Computed values

As measured, AlFeCo2 (alloy, Pm-3m) has a formation enthalpy of -90 kJ/mol (298 K, high-temperature direct synthesis calorimetry).
Task: estimate the r2SCAN result for AlFeCo2 (#123).
Answer: ΔHf -0.36 eV/atom

Q: What does r2SCAN give for In2Au8Sb (#12)?
A: The Im ε_inter at ħω = 3 eV is 8.1 and the Im ε_inter at ħω = 5 eV is 4.8.

Task: estimate the r2SCAN+rVV10 result for PdTa2Se4S2 (#12).
Answer: 450 nm reflectance 34 %, 550 nm reflectance 36 %, 633 nm reflectance 34 % and 650 nm reflectance 34 %

Q: What does r2SCAN give for zinc-blende Ge0.5Si0.5?
A: The shortest Ge–Si bond length is 2.40 Å.

Task: estimate the r2SCAN result for Ni9SbAs2 (#123).
Answer: magnitude of the As quadrupole coupling constant 7.57 MHz and highest ν_NQR(As) 3.79 MHz

Q: What does r2SCAN give for Fe4Rh3 (I4/mmm)?
A: The elastic constant C11 is 288 GPa, the elastic constant C12 is 140 GPa, the elastic constant C13 is 179 GPa, the elastic constant C33 is 266 GPa, the elastic constant C44 is 130 GPa and the elastic constant C66 is 119 GPa.

Task: estimate the r2SCAN result for AlGa6 (#123).
Answer: elastic constant C11 80.6 GPa, elastic constant C12 50.1 GPa, elastic constant C13 52.1 GPa, elastic constant C33 75.3 GPa, elastic constant C44 0.9 GPa and elastic constant C66 18.8 GPa

Q: What does r2SCAN+rVV10 give for ZrW2O8 (C2/m)?
A: The elastic constant C44 is 28.3 GPa, the elastic constant C55 is 56.3 GPa, the elastic constant C66 is 39.0 GPa, the elastic constant C15 is 32.2 GPa, the elastic constant C25 is -27.0 GPa and the elastic constant C35 is 20.9 GPa.